Simulation summary

Within rVV10, AgTe₂Tl [I-4m2] is found to have an average volume per atom of 31 Å^3/atom. When it is measured, the volume is 29.23 Å³/atom (diffraction).
3R-zirconium(II) chloride was studied in r2SCAN+rVV10, where its average volume per atom equals 21 Å^3/atom. Experimentally, ZrCl2 (R3m) has a volume of 21.33 Å³/atom (diffraction).